First-principles data

1. TaTi3V6W2 [R-3m, No. 166], 50% unlike-species pairs, R-3m ordering: r²SCAN theoretical density 9.006 g/cm3, mean distance to the closest neighbouring atom 2.675 Å, a-axis lattice constant 5.072 Å, length of lattice vector c 49.56 Å
2. KLiAgF6 [P-31c, No. 163]: mBEEF (remark: doubtful: it includes the strain energy of another functional's geometry) formation energy from the elements -1.97 eV/atom
3. niobium diarsenide (NbAs2) [C2/m, No. 12], biaxially strained by +1.2% in the (001) plane: PET-OMat-S (machine-learned potential) cell volume per atom 18.9 Å3/atom; vs measured: unstrained NbAs2 (C2/m): volume = 18.01 Å³/atom (295 K, diffraction)
4. Y3Ga2Al2N7 [R3m]: r²SCAN electron effective mass 0.36 m₀
5. Co4Al3Si [R3, No. 146]: PBEsol formation energy from the elements -0.53 eV/atom
6. ThTlLiSe3 [Cmcm]: PBEsol electron effective mass 0.59 m₀
7. Sr2Y2O2S3 [C2/m, No. 12]: mBJ calculated electronic band gap 3.25 eV
8. Hg3SnSe3Te [Amm2, No. 38]: PBEsol (remark: without LO-TO splitting) top zone-centre optical mode 153 cm⁻¹
9. MgHgZn2TeSe3 [Cm, No. 8], biaxially strained by -3% in the (001) plane: PBEsol harmonic average of the effective mass of holes over crystal directions 0.193 m₀, strain energy 8.818 meV per atom, mean in-plane normal stress in the tension-positive convention -1.801 GPa
10. Pb3CdSeTe3 [Cm], +1% biaxial strain in the (001) plane: PBEsol calculated electronic band gap 0.40 eV
11. Ga8Se5S3 [P3m1, No. 156], biaxially strained by -1% in the (0001) plane: PBEsol+D3(BJ) calculated electronic band gap 1.02 eV
12. ZrTi2VC4 [C2/m]: GFN1-xTB (tight binding) (remark: without LO-TO splitting) top zone-centre optical mode 660 cm⁻¹
13. Ag2Co5Cu [Cmmm, No. 65]: PBEsol theoretical density 9.837 g/cm3, mean distance to the closest neighbouring atom 2.524 Å, a-axis lattice constant 5.099 Å, unit-cell parameter b 7.451 Å, length of lattice vector c 5.100 Å, mean distance d_avg of the 12 nearest atoms from the Ag site 2.578 Å
14. Hf4MnRh3 [P4/mmm, No. 123], +0.8% strain applied along the [110] axis: HSE06 cell volume per atom 16.9 Å3/atom
15. Zn2SeTe [R3m, No. 160], 38% unlike-species pairs, R3m ordering: r²SCAN formation energy from the elements -0.68 eV/atom
16. Na2MnSnS4 [I-4]: r²SCAN maximum local spin moment 4.345 Bohr magnetons, median energy of optical transitions 6.296 eV